Simulation summary

r2SCAN meta-GGA predicts that monoclinic Ru2IrRhCo5Pt in Cm, monoclinic has a net spin moment of 1.21 μB/atom.
PBEsol+SOC predicts that tetragonal ZrFe4Si2 in P42/mnm, tetragonal has an average DOS within approximately ±0.4 eV of the Fermi level of 0.949 states/eV per atom, a maximum atom-resolved spin moment of 0.818 μB and a maximum absolute m_orb over all atomic sites of 0.028 μB.
DFT (PBEsol) gives orthorhombic TaPt2 (001) in Immm, orthorhombic (12.7 Å thick layer) a work function Φ of 5.32 eV.
DFT-LDA predicts that an ultrathin sheet of orthorhombic ordered W0.5Mo0.5SSe in Pmc21, orthorhombic (1L) has an E_vac − E_CBM of 4.16 eV.
r2SCAN meta-GGA gives cubic Cu2P (111) in Fm-3m, cubic (9.4 Å thick layer) an E_surf of 0.81 J/m^2.
r2SCAN+SOC predicts that a B_i[0] center in orthorhombic HfV2P in Cmcm, orthorhombic (pure-element reservoirs, 24-atom supercell) (remark: doubtful: it includes the strain energy of another functional's geometry) has a formation energy of -0.23 eV.
optPBE-vdW predicts that tetragonal ordered In0.6Ga0.4Sb (100) in I-4m2, tetragonal (6.7 Å thick layer) has an ionisation energy of 4.67 eV.
BEEF-vdW predicts that Ta substituting for W in WP2 in C2/m (1 in 12) has an average DOS within approximately ±0.4 eV of the Fermi level of 0.348 states/eV per atom.
HSE06 hybrid DFT gives a Sb_Bi center in trirutile MgBi2O6 (1 in every 8 substituted) a substitution energy of -2.56 eV.
r2SCAN meta-GGA predicts that orthorhombic Ga6As5Sb in Pmm2, orthorhombic has a unit-cell parameter a of 4.061 Å, a b-axis length of 12.21 Å and a cell parameter along the c axis of 5.733 Å.
DFT-LDA predicts that a neutral Hf vacancy (site 2 of 3) in Sc3Hf5N8 in R-3m (32-atom cell, from the pure elements) (remark: doubtful: it includes the strain energy of another functional's geometry) has a formation energy of 4.13 eV.
r2SCAN+rVV10 gives hexagonal MoNiAs (10-10) in P-62m, hexagonal (10.3 Å thick layer) (remark: doubtful: it includes the strain energy of another functional's geometry) an E_surf of 2.15 J/m^2.
DD-PBE0 gives Ba3SSe2 in P-3m1 a computed maximum bandgap in the neighbourhood of the Fermi energy of 3.192 eV and a computed ε(lowest unoccupied) − ε(highest occupied) of 3.192 eV.
SevenNet-l3i5 (machine-learned potential) predicts that tetragonal RbK2NbO4 (100) in I-42m, tetragonal (8.9 Å thick layer) has an E_surf of 0.46 J/m^2.
PBEsol+D3(BJ) predicts that trigonal ordered K0.5Na0.5CuTe in P-3m1, trigonal has a computed bandgap energy of 0.59 eV.
r2SCAN meta-GGA gives a Li_Ag center in tetragonal Pd6AgSb in P4/mmm, tetragonal (1 in every 4 substituted) a unit-cell parameter a of 5.574 Å, a cell parameter along the c axis of 4.043 Å, a mean dopant–neighbour distance over the 12 closest atoms of 2.786 Å and a change in cell volume per atom of -0.705 %.
DFT (PBEsol) predicts that an O_i[0] center in hexagonal Ta2NbN3 in P63/mmc, hexagonal (48-atom host supercell) has an average DOS within approximately ±0.4 eV of the Fermi level of 0.276 states/eV per atom.
HSE06 hybrid DFT gives Sb substituting for Se (site 2 of 2) in Pb8SSe6Te in Cmmm (1 in 12) a substitution energy of 2.07 eV.
r2SCAN+rVV10 gives orthorhombic Mn2PtCu in F222, orthorhombic (remark: not the ground state) an average DOS within approximately ±0.4 eV of the Fermi level of 0.423 states/eV per atom, a spin polarization P close to the Fermi level of -29.48 % and a maximum atom-resolved spin moment of 4.040 μB.
optB86b-vdW predicts that Sn substituting for Sb (site 1 of 2) in Ca8BiSb5 in I-4 (1 in 10) (remark: doubtful: it includes the strain energy of another functional's geometry) has a substitution energy of 1.17 eV.
rVV10 predicts that an ultrathin sheet of hexagonal molybdenum ditelluride in P-6m2, hexagonal (2-layer-thick film) has an E_vac − E_CBM of 4.02 eV. In experiments on MoTe2 (P63/mmc), the electron affinity is 4.14 eV (film, 5.6 nm, UPS valence edge combined with the Tauc gap).
DFT-LDA gives tetragonal MgLa2CoC in P4/mmm, tetragonal an average DOS within approximately ±0.4 eV of the Fermi level of 0.668 states/eV per atom.
DFT (PBEsol) gives an ultrathin sheet of AsSe2 an ionisation energy of 4.95 eV.
HISS predicts that a Zn_i[0] center in monoclinic SnZnO2 in Pm, monoclinic (32-atom host supercell) has a computed maximum bandgap in the neighbourhood of the Fermi energy of 1.360 eV and a computed ε(lowest unoccupied) − ε(highest occupied) of 1.360 eV.